Computed values

formula & space group & system & method & computed bandgap energy [eV] & expt. \\
\hline
B$_2$MoW$_2$ & #127 & - & MS1 & 0.00 & - \\
monoclinic Cu$_2$S$_3$Si & - & - & optB88-vdW & 1.09 & band gap 2.56 eV (powder) \\
AuCs$_5$O$_2$Se & #123 & with the lattice vectors of Cs$_5$AuO$_2$Te & GW (G₀W₀@HSE06) & 2.43 & - \\
NiTa$_3$ & #223 & - & SOGGA & 0.00 & - \\
AlAsIn$_3$Sb$_3$ & #8 & - & PBE0 & 1.26 & - \\
AlAs$_5$Ga$_2$Tl$_2$ & #160 & - & HSEsol & 0.00 & - \\
YNiB2 & Amm2 & +2.25% uniaxial strain along [100], other dimensions held & DFT (PBEsol) & 0.00 & - \\
InO$_4$V & #63 & - & DD-RSH-CAM & 6.39 & - \\
Al$_3$Zn & #139 & - & HSE06 hybrid DFT & 0.00 & - \\
AuBa$_8$Cu$_3$ & #12 & - & DFT (PBEsol) & 0.00 & - \\
Nb$_2$Ru$_3$ & #139 & - & HSEsol+SOC & 0.00 & Nb2Ru3 (phase not stated): band gap 0 eV (a metal, no gap) \\
Ag$_2$CdCl$_6$Pb & #146 & - & WC & 2.49 & - \\
AlCuI$_4$ & #82 & - & HSE06 hybrid DFT & 3.81 & - \\
SSi & #36 & - & HSE06 hybrid DFT & 0.81 & - \\
CuAgCdGeS2Te2 & C2 & - & evGW0@r2SCAN & 0.52 & - \\
CsPb$_2$RbSTe$_2$ & #8 & - & PBE0 & 1.95 & - \\
CdCs$_2$La$_2$Te$_6$Zn & #38 & - & LMBJ & 2.06 & - \\
Br$_2$IK & #194 & - & HISS & 3.45 & - \\
CN$_3$Ta$_2$V$_2$ & #6 & - & r2SCAN meta-GGA & 0.00 & - \\
scheelite-type LuVO4 & I41/a & - & DFT (PBEsol) & 2.55 & LuVO4 (I41/amd): band gap 3.8 eV (single crystal) \\
La3Ge & Pm-3m & - & DFT-LDA & 0.00 & - \\
γ-GaSe & - & ε_[1-100] = -1%, uniaxial & DFT-LDA & 0.83 & unstrained GaSe (R3m): band gap 2.0 eV \\
AlHf$_2$Si$_2$ & #71 & (010)-plane biaxial strain: -0.8% & HSE06 hybrid DFT & 0.00 & - \\
Al$_6$CoRu$_5$ & #123 & - & LAK & 0.00 & - \\